Relaxed structures from a DFT study of Sr on Zr's site in PbZrO3 (Pbam)

They can include metastable forms and reference structures, such as a clean host or a free molecule. Learned potentials proposed many of the starting structures, and made any amorphous part.

A periodic cell (O48Pb16SrZr15, charge -2), relaxed in r2SCAN with forces of up to 0.22 eV/Å left:
80
Lattice="-5.9157 0 8.2202 5.9157 0 8.2202 0 11.8259 0" pbc="T T T"
O -0.172 8.981 1.751
O 0.252 2.395 1.899
Sr 1.292 4.46 1.951
Zr -1.485 7.457 2.086
Zr 1.484 10.334 2.069
O -0.122 11.654 2.443
O -0.087 6.197 2.681
Pb 1.173 1.488 3.925
Pb -1.743 4.558 4.036
Pb 1.648 7.307 4.014
O -1.38 1.723 4.115
O -1.744 7.937 4.136
O 1.328 10 4.119
Pb -1.231 10.462 4.17
O 1.774 3.903 4.262
O -2.861 5.883 5.614
O 0.031 5.944 5.938
O 3.013 5.879 5.863
O -0.007 11.803 5.879
O 2.994 11.788 6.046
Zr -1.437 7.39 6.133
Zr 1.543 10.361 6.138
O -2.92 11.769 6.051
Zr -1.523 1.477 6.151
Zr 4.384 1.454 6.154
Zr 1.428 4.428 6.156
Zr -4.407 10.363 6.172
O -2.818 3.033 6.422
O -3.21 8.685 6.413
O 2.807 8.755 6.445
O -0.175 8.989 6.401
O 0.125 2.862 6.485
O 3.103 3.014 6.587
O -3.961 4.994 7.984
O -1.177 1.08 8.226
O 4.726 1.054 8.2
Pb -4.709 1.44 8.184
Pb 1.229 1.51 8.167
Pb -1.746 4.377 8.172
Pb 4.132 4.363 8.16
O 1.824 4.808 8.226
O -1.768 7.116 8.197
O 4.161 7.063 8.245
Pb -4.19 7.433 8.199
Pb 1.763 7.435 8.171
Pb -1.214 10.301 8.159
Pb 4.663 10.281 8.214
O -4.738 10.717 8.224
O 1.17 10.658 8.219
O -2.541 3.146 10.007
O 3.182 3.08 9.978
O 2.685 8.718 10.03
O 0.284 2.754 10.055
O -3.145 8.752 10.083
O -0.251 9.079 10.063
Zr -1.525 1.437 10.252
Zr 4.364 1.425 10.255
Zr 1.438 4.439 10.268
Zr -1.423 7.383 10.279
Zr 1.484 10.352 10.266
O -3.072 0.085 10.399
O 0.019 5.911 10.352
O 2.903 11.796 10.45
O 2.978 5.892 10.672
O -0.006 11.823 10.675
O -2.888 6.044 10.795
Pb -1.866 4.413 12.177
Pb 1.149 1.464 12.262
O -1.354 1.812 12.33
O 1.644 4.044 12.289
Pb 1.758 7.396 12.348
O -1.419 7.816 12.349
O 1.297 9.975 12.347
Pb -1.163 10.274 12.324
O 0.052 0.048 14.039
O 0.102 6.012 14.241
Zr 1.431 4.442 14.331
Zr -1.427 7.364 14.356
O 0.116 2.897 14.657
O -0.211 9.05 14.654

A periodic cell (O48Pb16SrZr15), relaxed in r2SCAN with forces of up to 0.17 eV/Å left:
80
Lattice="-5.9157 0 8.2202 5.9157 0 8.2202 0 11.8259 0" pbc="T T T"
O -0.286 9.093 1.705
O 0.243 2.408 1.902
Sr 1.195 4.535 2.057
Zr -1.454 7.463 2.108
O 0.014 11.655 2.615
O 0.282 6.621 2.869
Pb 2.005 7.448 3.855
Pb 1.214 1.509 3.978
O -1.371 1.745 4.12
O -1.822 7.88 4.138
O 1.449 9.539 4.146
Pb -1.383 10.455 4.107
O 1.792 3.935 4.294
Pb -1.812 4.457 4.27
O -3.008 5.933 5.685
O 2.61 6.305 5.658
O -0.031 11.714 5.796
O 2.911 0.011 5.976
O -0.176 5.783 6.03
O -2.957 11.813 6.004
Zr -1.44 7.38 6.133
Zr -1.507 1.453 6.152
Zr 4.353 1.451 6.173
Zr 1.377 4.449 6.166
Zr 1.516 10.331 6.159
Zr -4.402 10.361 6.169
O -2.743 3.095 6.335
O 0.189 2.806 6.47
O 3.212 3.15 6.522
O -3.151 8.729 6.453
O -0.108 8.888 6.464
O 2.924 8.892 6.609
O -4.057 4.889 8.028
Pb 1.753 7.431 8.127
Pb -1.218 10.292 8.142
Pb 4.58 10.292 8.148
O -1.188 1.067 8.221
O 4.744 1.074 8.208
Pb -4.695 1.488 8.187
Pb 1.233 1.542 8.249
Pb -1.801 4.354 8.203
O 1.9 4.829 8.201
O 4.199 6.986 8.236
O -1.787 7.08 8.218
Pb -4.195 7.432 8.173
O -4.667 10.709 8.238
O 1.18 10.653 8.213
Pb 4.168 4.327 8.257
O 3.104 2.96 9.942
O 0.217 2.835 10.009
O -2.63 3.092 10.093
O -3.232 8.617 10.116
O 2.708 8.66 10.052
O -0.255 9.09 10.08
Zr -1.323 7.364 10.207
Zr -4.459 10.319 10.236
Zr -1.524 1.415 10.254
Zr 4.385 1.419 10.286
Zr 1.486 4.428 10.268
Zr 1.512 10.349 10.265
O 0.121 5.964 10.36
O 3.079 11.633 10.44
O -2.97 11.77 10.477
O 0.075 0.033 10.646
O 3.162 5.784 10.623
O -2.827 6.017 10.8
Pb -1.854 4.269 12.147
O -1.334 1.772 12.337
O 1.668 4.058 12.289
Pb 1.766 7.445 12.315
O -1.636 7.881 12.331
O 1.358 9.972 12.337
Pb -1.198 10.377 12.269
Pb 1.152 1.49 12.4
O -0.007 11.805 14.052
O -0.128 5.865 14.218
Zr 1.35 4.462 14.345
Zr -1.431 7.418 14.401
O 0.202 2.772 14.575
O -0.132 8.951 14.641

A periodic cell (O48Pb16SrZr15, charge -1, atomic moments summing to 0.9 μB), relaxed in r2SCAN:
80
Lattice="-5.9157 0 8.2202 5.9157 0 8.2202 0 11.8259 0" pbc="T T T"
O -0.075 8.901 1.694
O 0.307 2.285 1.928
Sr 1.245 4.447 1.928
Zr -1.48 7.468 2.069
O -0.265 11.521 2.506
O -0.159 6.149 2.75
Pb 1.215 1.524 3.974
Pb -1.73 4.543 4.012
O -1.372 1.751 4.109
Pb 1.606 7.25 4.07
O -1.696 8.114 4.134
O 1.322 9.974 4.129
O 1.76 3.92 4.249
Pb -1.124 10.405 4.314
O -2.835 5.929 5.563
O -0.003 11.781 5.815
O 3.008 5.882 5.865
O 0.052 5.975 5.942
O -2.828 11.659 5.945
Zr -1.533 1.488 6.133
O 3.014 11.775 6.053
Zr 4.404 1.461 6.151
Zr 1.426 4.422 6.165
Zr -1.439 7.388 6.178
Zr 1.584 10.347 6.17
Zr -4.408 10.354 6.175
O 0.125 2.836 6.437
O -2.839 3.017 6.394
O -3.24 8.651 6.428
O -0.22 9.047 6.369
O 2.802 8.735 6.455
O 3.083 3.003 6.585
O -3.929 4.989 7.966
Pb 4.132 4.346 8.134
O -1.204 1.094 8.21
O 4.73 1.063 8.22
Pb -4.698 1.409 8.178
Pb 1.231 1.498 8.193
Pb -1.733 4.373 8.184
O 1.82 4.802 8.233
O 4.181 7.042 8.249
O -1.742 7.095 8.195
Pb -4.209 7.419 8.213
Pb 1.774 7.415 8.197
Pb -1.224 10.294 8.209
Pb 4.674 10.277 8.236
O 1.167 10.687 8.211
O -4.729 10.754 8.236
O 3.219 3.117 10.002
O -2.537 3.176 10.025
O -3.057 8.822 10.042
O 2.773 8.797 9.977
O -0.174 9.018 10.02
O 0.302 2.717 10.082
Zr -1.559 1.419 10.246
Zr 4.342 1.415 10.278
Zr 1.431 4.442 10.27
Zr -1.422 7.384 10.295
Zr -4.407 10.295 10.298
Zr 1.487 10.342 10.274
O -3.15 0.129 10.393
O 2.78 0.082 10.449
O -0.029 5.862 10.36
O 2.936 5.953 10.685
O -0.078 11.781 10.654
O -2.942 6.074 10.768
Pb -1.864 4.385 12.122
Pb 1.169 1.451 12.181
O -1.397 1.799 12.326
O 1.635 4.056 12.284
O 1.277 9.983 12.346
Pb 1.691 7.38 12.393
O -1.403 7.805 12.35
Pb -1.168 10.272 12.368
O 0.071 0.061 14.055
O 0.156 6.053 14.227
Zr 1.425 4.419 14.315
Zr -1.424 7.347 14.361
O 0.078 2.941 14.677
O -0.223 9.062 14.653

A periodic cell (O96Pb32SrZr31, charge -2), relaxed in r2SCAN:
160
Lattice="0 11.8259 -8.2202 0 -11.8259 -8.2202 -11.8314 0 -8.2202" pbc="T T T"
O -11.547 2.346 -22.741
O -8.997 0.096 -22.524
Pb -10.63 1.565 -20.72
O -10.491 -1.811 -20.555
O -10.094 3.896 -20.411
O -5.887 0.017 -18.867
O -11.775 -5.864 -18.746
O -8.815 -0.065 -18.582
Zr -10.303 -1.456 -18.516
Zr -7.458 1.474 -18.499
Zr -10.403 4.445 -18.484
O -9.098 -3.142 -18.302
O -6.141 -2.77 -18.304
O -11.691 -8.93 -18.235
O -5.757 2.843 -18.239
O -11.7 2.862 -18.17
O -8.728 3.025 -18.099
O -9.87 -6.827 -16.689
Pb -10.604 -10.41 -16.483
Pb -7.645 -7.424 -16.49
O -7.688 -4.722 -16.466
Pb -10.062 -4.372 -16.492
Pb -7.146 -1.524 -16.465
O -4.726 -1.129 -16.451
O -1.211 1.098 -16.466
Pb -10.609 1.538 -16.452
Pb -4.698 1.526 -16.462
Pb -7.637 4.391 -16.454
O -10.649 -1.182 -16.438
O -7.057 1.097 -16.44
O -10.034 4.832 -16.435
O -7.68 7.058 -16.443
Pb -10.066 7.461 -16.446
O -8.459 -8.669 -14.651
O -6.096 -2.791 -14.675
O -11.64 2.841 -14.686
O -5.707 2.82 -14.65
O -8.668 3.094 -14.68
O -2.745 3.091 -14.675
O -9.029 8.761 -14.663
O -3.132 -3.097 -14.625
O -9.037 -3.046 -14.59
Sr -10.563 -7.361 -14.507
Zr -4.49 -7.382 -14.405
Zr -7.334 -4.431 -14.365
Zr -10.3 -1.463 -14.392
Zr -4.407 -1.484 -14.389
Zr -1.563 1.432 -14.397
Zr -7.439 1.464 -14.399
Zr -10.399 4.447 -14.409
Zr -4.477 4.448 -14.378
Zr -7.323 7.393 -14.406
Zr -10.319 10.339 -14.372
O -5.902 -5.912 -14.303
O -5.901 5.913 -14.269
O -8.895 0.036 -14.248
O -3.02 -0.016 -14.19
O -0.2 -0.276 -14.083
O -2.961 -5.924 -14.022
O -5.923 -0.011 -14.004
O -11.798 0.076 -14.013
O -8.864 5.934 -14.017
O -2.946 5.919 -13.974
O -8.819 -5.767 -13.859
Pb -7.801 -7.425 -12.497
Pb -4.771 -10.342 -12.396
Pb -1.781 -7.357 -12.375
Pb -10.226 -4.536 -12.426
Pb -7.098 -1.484 -12.352
Pb -10.638 1.424 -12.356
O -7.244 1.821 -12.353
O -10.146 4.05 -12.385
Pb -7.694 4.454 -12.382
Pb -1.743 4.592 -12.35
O -7.479 7.808 -12.363
O -7.299 -10.045 -12.33
O -4.272 -7.73 -12.332
Pb -4.13 -4.426 -12.318
O -1.632 -4.091 -12.344
O -7.273 -4.002 -12.319
O -4.617 -1.884 -12.328
O -10.519 -1.768 -12.332
Pb -1.225 -1.408 -12.28
Pb -4.745 1.446 -12.337
O -1.334 1.737 -12.329
O -4.293 4.066 -12.349
Pb -10.039 7.37 -12.334
Pb -4.155 7.44 -12.318
O -4.593 9.985 -12.333
Pb -7.07 10.352 -12.256
O -8.807 5.932 -10.831
O -5.917 -0.016 -10.682
O -2.915 5.881 -10.711
O -2.909 -5.953 -10.614
O -8.867 -5.901 -10.647
O -0.057 -0.071 -10.55
O -11.787 0.067 -10.637
O -0.009 5.934 -10.522
O -5.843 -5.848 -10.359
O -8.866 -0.001 -10.427
O -2.986 0.016 -10.432
O -5.869 5.944 -10.427
Zr -4.512 -7.374 -10.306
Zr -7.36 -4.457 -10.323
Zr -1.403 -4.449 -10.286
Zr -10.298 -1.477 -10.302
Zr -4.398 -1.468 -10.277
Zr -7.448 1.466 -10.301
Zr -1.522 1.484 -10.294
Zr -10.397 4.44 -10.339
Zr -4.478 4.431 -10.305
Zr -7.326 7.375 -10.31
Zr -1.441 7.422 -10.275
Zr -4.367 10.381 -10.277
O -3.154 -3.108 -10.059
O -5.704 2.803 -10.09
O -8.669 3.091 -10.088
O -2.797 -8.751 -9.992
O -8.986 -3.016 -9.981
O -0.171 -2.846 -10.036
O -2.791 3.076 -10.007
O -3.202 8.7 -10.002
O -0.18 9.016 -10.039
O -6.072 -2.829 -9.931
Pb -1.818 -7.451 -8.308
Pb -4.23 -4.388 -8.275
Pb -7.173 -1.578 -8.261
Pb -1.205 -1.469 -8.297
Pb -4.665 1.515 -8.264
O -4.109 -7.038 -8.226
O -1.728 -4.756 -8.214
O -10.67 -1.099 -8.232
O -4.714 -1.068 -8.229
O -1.213 1.112 -8.212
O -7.058 1.158 -8.246
Pb -1.723 4.375 -8.241
O -4.136 4.772 -8.238
O -1.798 7.034 -8.238
Pb -4.195 7.428 -8.192
Pb -1.201 10.315 -8.136
O -6.086 -2.821 -6.487
O -0.087 8.863 -6.507
O -3.23 -3.086 -6.422
O -2.728 3.13 -6.411
O -0.278 -2.678 -6.326
O -5.62 2.737 -6.335
Zr -1.493 -4.346 -6.169
Zr -4.411 -1.445 -6.184
Zr -7.441 1.444 -6.202
Zr -1.529 1.479 -6.173
Zr -1.419 7.367 -6.168
O -2.966 0.019 -5.991
O -0.031 5.862 -5.99
O -5.933 -0.021 -5.767
O -0.066 -5.577 -5.58
Pb -1.187 -1.442 -4.157
O -1.78 -3.919 -4.068
O -1.327 1.864 -4.119
O -2.929 -0.015 -2.24
Zr -1.519 1.469 -2.077

A periodic cell (O96Pb32SrZr31), relaxed in r2SCAN:
160
Lattice="0 11.8259 -8.2202 0 -11.8259 -8.2202 -11.8314 0 -8.2202" pbc="T T T"
O -11.57 2.393 -22.746
O -8.963 0.06 -22.521
Pb -10.627 1.552 -20.732
O -10.458 -1.845 -20.554
O -10.107 3.886 -20.398
O -5.903 -0.013 -18.85
O -11.825 -5.928 -18.724
O -8.824 -0.047 -18.571
Zr -10.296 -1.47 -18.526
Zr -7.459 1.481 -18.48
Zr -10.444 4.455 -18.494
O -9.06 -3.13 -18.283
O -6.128 -2.801 -18.323
O -11.67 2.836 -18.169
O -5.719 2.787 -18.224
O -8.659 3.12 -18.168
O -9.918 -6.901 -16.639
Pb -7.701 -7.478 -16.455
O -7.673 -4.74 -16.46
Pb -10.089 -4.386 -16.535
Pb -7.14 -1.497 -16.498
O -1.174 1.051 -16.475
Pb -10.596 1.542 -16.469
O -10.002 4.802 -16.459
O -7.706 6.952 -16.481
Pb -10.1 7.44 -16.465
Pb -10.592 -10.388 -16.419
O -10.594 -1.211 -16.418
O -4.739 -1.182 -16.441
O -7.087 1.08 -16.426
Pb -4.692 1.537 -16.41
Pb -7.591 4.349 -16.388
O -11.636 2.808 -14.695
O -8.695 3.038 -14.657
O -2.794 3.01 -14.71
O -9.005 8.74 -14.7
O -8.519 -8.695 -14.58
O -9.143 -3.178 -14.551
O -3.165 -3.155 -14.595
O -6.136 -2.781 -14.606
O -5.733 2.832 -14.644
Zr -7.248 -4.465 -14.454
Sr -10.656 -7.277 -14.421
Zr -10.358 -1.475 -14.425
Zr -4.398 -1.491 -14.37
Zr -7.448 1.431 -14.379
Zr -1.555 1.412 -14.394
Zr -10.388 4.42 -14.417
Zr -4.452 4.432 -14.361
Zr -7.321 7.359 -14.422
Zr -10.295 10.313 -14.369
O -5.869 -5.92 -14.266
O -5.852 5.92 -14.283
O -8.852 -0.075 -14.163
O -2.95 -0.095 -14.209
O -0.143 -0.253 -14.067
O -2.946 -5.97 -13.985
O -5.891 -0.002 -14.011
O -8.847 5.896 -14.027
O -2.826 5.851 -14.023
O -8.773 -5.801 -13.876
O -11.737 0.016 -13.873
O -11.565 -5.184 -13.589
Pb -9.831 -4.367 -12.599
Pb -7.801 -7.534 -12.516
Pb -4.072 -4.439 -12.357
Pb -7.138 -1.439 -12.394
O -10.164 4.073 -12.38
Pb -10.047 7.323 -12.361
O -7.487 7.764 -12.381
Pb -4.756 -10.358 -12.337
O -7.277 -10.056 -12.318
O -4.279 -7.766 -12.307
Pb -1.782 -7.392 -12.302
O -1.652 -4.123 -12.321
O -7.54 -3.963 -12.333
O -10.399 -2.272 -12.294
O -4.575 -1.882 -12.316
Pb -1.209 -1.436 -12.329
Pb -10.609 1.444 -12.285
Pb -4.75 1.461 -12.274
O -1.34 1.725 -12.324
O -7.234 1.789 -12.339
O -4.26 4.055 -12.331
Pb -7.711 4.424 -12.333
Pb -4.174 7.41 -12.314
O -4.578 9.949 -12.328
Pb -1.831 4.443 -12.158
Pb -7.063 10.338 -12.249
O -9.214 -5.566 -10.833
O -8.852 5.932 -10.79
O -11.796 -0.057 -10.747
O -3.006 5.896 -10.662
O -2.96 -5.943 -10.568
O -5.941 -0.055 -10.637
O -0.053 -0.094 -10.555
O -8.919 -0.017 -10.511
O -6.008 -5.96 -10.393
O -3.01 0.035 -10.417
O -0.19 5.778 -10.388
O -5.938 5.882 -10.433
Zr -4.55 -7.373 -10.295
Zr -7.352 -4.417 -10.278
Zr -10.329 -1.53 -10.256
Zr -4.388 -1.484 -10.281
Zr -7.473 1.423 -10.297
Zr -1.509 1.437 -10.278
Zr -10.413 4.421 -10.32
Zr -4.524 4.431 -10.26
Zr -7.341 7.37 -10.324
Zr -1.45 7.394 -10.27
Zr -4.37 10.361 -10.264
Zr -1.403 -4.464 -10.246
O -5.682 2.742 -10.112
O -8.651 3.092 -10.105
O -2.719 3.121 -10.095
O -2.773 -8.778 -10.002
O -3.099 -3.085 -9.989
O -0.124 -2.893 -10.018
O -11.644 2.804 -10.046
O -3.182 8.705 -9.956
O -6.04 -2.902 -9.945
O -0.132 8.912 -9.946
O -8.911 -2.942 -9.838
Pb -1.839 -7.481 -8.289
Pb -7.178 -1.581 -8.251
Pb -1.263 -1.523 -8.317
Pb -4.686 1.499 -8.258
Pb -1.705 4.394 -8.256
O -4.123 -7.079 -8.226
O -1.643 -4.767 -8.154
Pb -4.171 -4.402 -8.217
O -10.666 -1.115 -8.231
O -4.683 -1.092 -8.221
O -1.179 1.076 -8.195
O -7.083 1.174 -8.241
O -4.146 4.7 -8.223
O -1.826 6.995 -8.209
Pb -4.165 7.42 -8.204
Pb -1.216 10.282 -8.115
O -6.064 -2.864 -6.513
O -0.112 8.867 -6.458
O -3.187 -3.116 -6.399
O -0.355 -2.607 -6.362
O -2.752 3.054 -6.378
O -5.654 2.739 -6.327
Zr -4.407 -1.465 -6.185
Zr -7.43 1.427 -6.188
Zr -1.5 1.479 -6.159
Zr -4.464 4.396 -6.163
Zr -1.413 7.327 -6.157
Zr -1.462 -4.339 -6.085
O -0.01 5.848 -6.007
O -2.872 -0.079 -5.948
O -5.91 -0.036 -5.773
Pb -1.357 -1.379 -4.191
O -1.319 1.841 -4.109
O -1.843 -3.942 -4.038
O -2.92 -0.042 -2.278
Zr -1.506 1.442 -2.069

A periodic cell (O96Pb32SrZr31, charge -1, atomic moments summing to 0.9 μB), relaxed in r2SCAN:
160
Lattice="0 11.8259 -8.2202 0 -11.8259 -8.2202 -11.8314 0 -8.2202" pbc="T T T"
O -11.53 2.325 -22.725
O -9.008 0.109 -22.516
Pb -10.614 1.564 -20.692
O -10.498 -1.808 -20.546
O -10.083 3.883 -20.406
O -5.876 0.018 -18.862
O -11.757 -5.861 -18.746
O -8.799 -0.073 -18.576
Zr -10.292 -1.458 -18.502
Zr -7.445 1.477 -18.49
Zr -10.398 4.438 -18.473
O -9.096 -3.151 -18.292
O -6.143 -2.764 -18.29
O -11.681 -8.938 -18.228
O -5.759 2.847 -18.22
O -11.694 2.857 -18.168
O -8.723 3.024 -18.087
O -9.86 -6.826 -16.682
Pb -10.596 -10.416 -16.472
Pb -7.636 -7.423 -16.487
O -7.685 -4.746 -16.459
Pb -10.051 -4.374 -16.479
O -1.206 1.093 -16.458
Pb -4.683 1.518 -16.453
Pb -7.131 -1.529 -16.445
O -10.642 -1.178 -16.426
O -4.717 -1.116 -16.443
O -7.049 1.09 -16.428
Pb -10.601 1.523 -16.442
Pb -7.629 4.392 -16.448
O -10.029 4.829 -16.428
O -7.672 7.036 -16.439
Pb -10.059 7.462 -16.431
O -6.059 -2.823 -14.696
O -11.617 2.821 -14.669
O -8.641 3.11 -14.667
O -2.722 3.099 -14.658
O -9.003 8.777 -14.674
O -8.438 -8.657 -14.643
O -3.091 -3.071 -14.636
O -9.003 -3.033 -14.598
O -5.682 2.791 -14.628
Sr -10.56 -7.37 -14.505
Zr -4.485 -7.385 -14.394
Zr -7.327 -4.432 -14.353
Zr -10.292 -1.473 -14.378
Zr -4.397 -1.492 -14.376
Zr -1.556 1.426 -14.385
Zr -7.436 1.458 -14.389
Zr -10.394 4.444 -14.403
Zr -4.471 4.443 -14.365
Zr -7.319 7.389 -14.397
Zr -10.311 10.335 -14.361
O -5.919 -5.94 -14.292
O -5.913 5.892 -14.266
O -3.051 0.015 -14.179
O -8.916 0.057 -14.232
O -0.229 -0.314 -14.104
O -2.971 -5.911 -14.007
O -5.946 -0.039 -13.986
O -11.808 0.056 -13.997
O -8.873 5.946 -14.007
O -2.956 5.922 -13.956
O -8.828 -5.762 -13.844
Pb -7.795 -7.432 -12.502
Pb -4.751 -10.351 -12.402
Pb -1.774 -7.373 -12.382
Pb -10.232 -4.554 -12.393
Pb -10.621 1.422 -12.36
Pb -4.732 1.445 -12.354
O -10.132 4.04 -12.378
Pb -7.686 4.442 -12.388
Pb -1.728 4.597 -12.353
O -7.462 7.81 -12.357
O -7.306 -10.033 -12.324
O -4.266 -7.739 -12.324
Pb -4.125 -4.441 -12.282
O -1.62 -4.073 -12.333
O -7.258 -3.997 -12.313
O -4.613 -1.893 -12.318
O -10.507 -1.784 -12.321
Pb -7.093 -1.472 -12.313
Pb -1.208 -1.42 -12.258
O -1.321 1.725 -12.32
O -7.244 1.826 -12.343
O -4.296 4.053 -12.337
Pb -10.041 7.358 -12.311
Pb -4.15 7.423 -12.283
O -4.594 9.974 -12.324
Pb -7.063 10.351 -12.23
O -8.799 5.926 -10.829
O -8.867 -5.901 -10.655
O -5.912 -0.022 -10.676
O -2.905 5.875 -10.704
O -2.901 -5.955 -10.609
O -11.783 0.054 -10.642
O -0.046 -0.073 -10.537
O 0 5.931 -10.527
O -5.829 -5.846 -10.361
O -8.86 0.001 -10.424
O -2.972 0.004 -10.429
O -5.854 5.943 -10.41
Zr -1.509 -10.358 -10.287
Zr -4.505 -7.383 -10.296
Zr -7.351 -4.462 -10.313
Zr -1.394 -4.459 -10.273
Zr -10.285 -1.48 -10.287
Zr -4.386 -1.472 -10.263
Zr -7.436 1.468 -10.291
Zr -1.516 1.479 -10.282
Zr -10.388 4.433 -10.334
Zr -4.468 4.42 -10.297
Zr -7.317 7.367 -10.303
Zr -1.434 7.42 -10.26
Zr -4.355 10.379 -10.265
O -5.705 2.803 -10.064
O -8.661 3.091 -10.071
O -2.794 -8.759 -9.984
O -3.147 -3.116 -10.042
O -8.976 -3.023 -9.971
O -0.17 -2.845 -10.016
O -2.79 3.063 -9.989
O -3.205 8.689 -9.989
O -0.173 9.014 -10.042
O -6.067 -2.833 -9.918
Pb -1.813 -7.459 -8.3
Pb -4.222 -4.388 -8.259
Pb -1.194 -1.483 -8.276
Pb -4.652 1.51 -8.251
O -4.104 -7.048 -8.215
O -1.714 -4.778 -8.2
Pb -7.155 -1.581 -8.243
O -10.656 -1.101 -8.225
O -4.708 -1.063 -8.219
O -7.054 1.142 -8.236
O -1.206 1.106 -8.201
Pb -1.724 4.37 -8.23
O -4.124 4.764 -8.225
O -1.783 7.013 -8.227
Pb -4.184 7.421 -8.174
Pb -1.189 10.313 -8.108
O -6.062 -2.841 -6.5
O -0.055 8.834 -6.512
O -3.204 -3.074 -6.432
O -2.704 3.142 -6.391
O -0.248 -2.711 -6.328
O -5.601 2.72 -6.324
Zr -1.488 -4.351 -6.152
Zr -4.404 -1.452 -6.17
Zr -7.434 1.437 -6.195
Zr -1.522 1.469 -6.159
Zr -1.411 7.362 -6.156
O -2.99 0.043 -5.973
O -0.042 5.836 -5.971
O -5.945 -0.034 -5.752
O -0.09 -5.616 -5.537
O -1.781 -3.918 -4.055
Pb -1.171 -1.441 -4.111
O -1.326 1.869 -4.109
O -2.91 -0.028 -2.246

A periodic cell (O48Pb16SrZr15), relaxed in r2SCAN with forces of up to 0.13 eV/Å left:
80
Lattice="-5.9157 0 8.2202 5.9157 0 8.2202 0 11.8259 0" pbc="T T T"
O -0.041 8.884 1.622
O 0.321 2.222 1.948
Sr 1.2 4.449 1.916
Zr 1.479 10.279 2.08
O -0.435 11.398 2.665
O -0.183 6.191 2.794
Pb 1.274 1.552 3.982
Pb -1.735 4.546 3.978
O -1.388 1.801 4.102
Pb 1.589 7.252 4.061
O -1.642 8.367 4.109
O 1.74 3.957 4.242
O 1.293 9.954 4.151
Pb -1.024 10.397 4.48
O -2.81 5.969 5.517
O -2.635 11.449 5.698
O 0.065 0.004 5.764
O 3.046 5.844 5.901
O 0.072 6.027 5.952
Zr -1.504 1.52 6.108
Zr -4.419 10.338 6.149
O 3.077 11.743 6.074
Zr 4.429 1.474 6.153
Zr 1.412 4.439 6.164
Zr -1.465 7.404 6.173
Zr 1.638 10.358 6.202
O -0.293 9.154 6.315
O 0.091 2.851 6.422
O -2.869 2.988 6.381
O -3.282 8.617 6.401
O 2.796 8.716 6.451
O 3.048 2.969 6.587
O -3.933 4.998 7.954
Pb 4.117 4.345 8.099
O -1.263 1.082 8.185
O 4.747 1.052 8.236
Pb -4.687 1.41 8.181
Pb 1.237 1.501 8.214
Pb -1.747 4.365 8.198
O 1.8 4.803 8.23
O -1.72 7.152 8.173
Pb -4.245 7.416 8.203
Pb 1.773 7.394 8.224
Pb 4.655 10.273 8.215
O 1.148 10.684 8.198
O -4.692 10.77 8.228
O 4.204 7.064 8.253
Pb -1.256 10.3 8.256
O 2.792 8.846 9.93
O 3.217 3.119 10.003
O -2.567 3.178 10.02
O -0.177 9.016 10.024
O 0.279 2.728 10.071
O -3.054 8.861 10.089
Zr -1.593 1.413 10.235
Zr 4.325 1.407 10.298
Zr 1.427 4.45 10.264
Zr -1.436 7.379 10.287
Zr 4.422 7.512 10.289
Zr 1.479 10.347 10.268
O -3.21 0.148 10.4
O 2.697 0.146 10.401
O -0.036 5.869 10.357
O -0.122 11.776 10.617
O 2.922 5.997 10.664
O -2.959 6.075 10.726
Pb 1.168 1.457 12.124
Pb -1.874 4.384 12.099
O -1.421 1.787 12.321
O 1.638 4.082 12.276
O -1.389 7.789 12.347
O 1.233 9.988 12.326
Pb -1.19 10.249 12.329
Pb 1.582 7.361 12.414
O 0.158 0.121 14.082
O 0.198 6.099 14.213
Zr 1.423 4.413 14.308
Zr -1.435 7.344 14.366
O -0.216 9.082 14.626
O 0.038 2.997 14.683

A periodic cell (O48Pb16SrZr15), relaxed in HSE06 with forces of up to 0.17 eV/Å left:
80
Lattice="-5.9157 0 8.2202 5.9157 0 8.2202 0 11.8259 0" pbc="T T T"
O -0.283 9.093 1.719
O 0.231 2.422 1.914
Sr 1.19 4.545 2.056
Zr -1.441 7.468 2.119
O 0.024 11.653 2.604
O 0.3 6.644 2.86
Pb 2.035 7.446 3.846
Pb 1.177 1.516 3.962
O -1.368 1.704 4.12
O -1.811 7.86 4.146
Pb -1.344 10.478 4.111
O 1.467 9.532 4.152
O 1.769 3.946 4.294
Pb -1.87 4.46 4.278
O 2.612 6.311 5.642
O -3.009 5.928 5.707
O -0.032 11.7 5.814
O -0.178 5.784 6.048
O -2.95 11.805 6.017
O 2.918 11.823 5.993
Zr -1.515 1.445 6.147
Zr -1.43 7.374 6.142
Zr 4.341 1.438 6.169
Zr 1.36 4.455 6.162
Zr 1.528 10.332 6.164
Zr -4.394 10.368 6.168
O -2.747 3.078 6.315
O -3.161 8.728 6.44
O 0.181 2.815 6.454
O 3.206 3.131 6.506
O -0.115 8.887 6.46
O 2.922 8.892 6.618
O -4.075 4.833 8.024
Pb -1.168 10.277 8.143
O -1.183 1.108 8.219
O 4.741 1.106 8.207
Pb -4.74 1.502 8.187
Pb 1.193 1.562 8.24
Pb -1.842 4.324 8.19
Pb 4.136 4.298 8.243
O 1.893 4.794 8.195
O 4.201 7.024 8.237
O -1.786 7.107 8.22
Pb 1.805 7.449 8.159
Pb -4.155 7.451 8.169
Pb 4.62 10.275 8.152
O 1.188 10.62 8.215
O -4.669 10.674 8.235
O 0.23 2.834 10.026
O 3.119 2.975 9.961
O -2.625 3.08 10.107
O -3.229 8.63 10.112
O 2.731 8.684 10.072
O -0.23 9.065 10.087
Zr -1.318 7.355 10.213
Zr -4.447 10.323 10.233
Zr -1.533 1.402 10.255
Zr 4.376 1.423 10.284
Zr 1.479 4.436 10.267
Zr 1.526 10.358 10.269
O 0.11 5.95 10.35
O 3.068 11.654 10.43
O -2.975 11.774 10.457
O 0.063 0.022 10.627
O 3.149 5.806 10.619
O -2.824 6.019 10.791
Pb -1.893 4.268 12.138
O -1.33 1.748 12.335
O 1.663 4.082 12.289
Pb 1.807 7.445 12.332
O -1.636 7.879 12.327
O 1.358 9.994 12.337
Pb -1.157 10.362 12.272
Pb 1.11 1.497 12.398
O 0.002 11.81 14.069
O -0.132 5.873 14.226
Zr 1.327 4.473 14.344
Zr -1.429 7.421 14.396
O 0.192 2.781 14.556
O -0.142 8.954 14.619
